{"formula": "Ti2N2S", "sg": "Cmc21", "case": "at 4 GPa", "xc": "LDA", "volume [Å³/atom]": 15}
{"formula": "ordered W0.5Mo0.5N", "sg": "Imm2", "case": "+1.2% (001) biaxial strain", "xc": "PBE", "volume [Å³/atom]": 10}
{"formula": "Sr2Cu3InO7", "sg": "Pmmm", "case": "+2% uniaxial deformation along [001]", "xc": "PET-MAD-S 1.6 (machine-learned potential)", "volume [Å³/atom]": 12}
{"formula": "NbZr2TiO8", "sg": "C222", "xc": "MACE-MPA-0 (machine-learned potential)", "volume [Å³/atom]": 14}
{"formula": "NbW2MoSe8", "sg": "P-6m2", "case": "-1.5% (0001) biaxial strain", "xc": "GFN1-xTB (tight binding)", "volume [Å³/atom]": 18}
{"formula": "Sn2CGe", "sg": "Pmn2_1", "xc": "PBEsol", "volume [Å³/atom]": 21}
{"formula": "breithauptite (NiSb)", "sg": "P63/mmc", "observed": "volume 17.22 Å³/atom (diffraction)", "xc": "PBE", "volume [Å³/atom]": 18}
{"formula": "PtNi7Si8", "sg": "Cm", "case": "under 7.5 GPa pressure", "xc": "rev-vdW-DF2", "volume [Å³/atom]": 12}